monoclinic ZnWO2Cl4 (space group Cm, #8) by optB86b-vdW → net magnetization 0.00 μB per atom
CsAuSe2 (space group P4/mbm) by r2SCAN+rVV10 → crystallographic density Dx 6.41 g/cc, signed distance to the hull of all other phases (positive above) -33 meV atom⁻¹, cohesive energy (E_coh) 3.21 eV atom⁻¹
TlPb2Bi (space group I4/mmm) by r2SCAN+rVV10 → average volume per atom 30.6 Å^3/atom
K2Ca(CO3)2 (space group R-3m) by HSE06 hybrid DFT → net magnetization 0.00 μB per atom
rhombohedral BeSiF6 (space group R-3, #148) by r2SCAN+rVV10 → crystallographic density Dx 3.51 g/cc, signed distance to the hull of all other phases (positive above) 72 meV atom⁻¹, cohesive energy (E_coh) 5.13 eV atom⁻¹
LaNiSb (space group P63/mmc), compare: mixture by RPBE → RPBE equilibrium volume 24.63 Å^3/atom, energy of formation E_f at the RPBE level -0.871 eV atom⁻¹
orthorhombic CsPbF3 (caesium lead fluoride) (space group Pna21, #33) by r2SCAN meta-GGA → crystallographic density Dx 5.96 g/cc, cohesive energy (E_coh) 3.93 eV atom⁻¹; vs experimental value: CsPbF3 (Pm-3m): density = 6 g/cm³
orthorhombic Rb2CdGe4 (space group Imm2, #44) by r2SCAN+rVV10 → average volume per atom 35.8 Å^3/atom
LiBeSi2P (space group P3m1), temperature: 300, carriers: holes, doping: 19 by r2SCAN's bands with HSE06's correction to the gap (without spin-orbit coupling) → calculated bandgap used in the calculation 1.31 eV
hexagonal (POBr3)(Br2)3 (space group P63, #173) by r2SCAN+D4 → net magnetization 0.00 μB per atom
rhombohedral CrSiTe3 (chromium silicon tritelluride) (space group R-3, #148) by r2SCAN+rVV10 → average volume per atom 27.9 Å^3/atom
Zn3WN4 (space group Pmn21) by HSE06 hybrid DFT → calculated band gap 3.85 eV; vs experimental value: band gap = 4.0 eV (powder, diffuse reflectance)
monoclinic Ti2NS2I (space group P21/m, #11) by optB86b-vdW → net magnetization 0.00 μB per atom
cubic La4AsP3 (space group Pm-3m, #221), temperature: 300, doping: 20 by PBEsol with spin-orbit coupling → inertial (conductivity) effective mass at room temperature with 10²⁰ electrons/cm³ 0.23 m₀, hole conductivity effective mass m*c (p = 10²⁰ cm⁻³, T = 300 K) 0.42 m₀
B1 lead monosulfide by r2SCAN meta-GGA → formation enthalpy -0.67 eV atom⁻¹; vs experimental value: formation enthalpy = -100.4 kJ/mol (298 K)
monoclinic K2In2SiS4 (space group P21, #4) by r2SCAN meta-GGA → formation enthalpy -0.95 eV atom⁻¹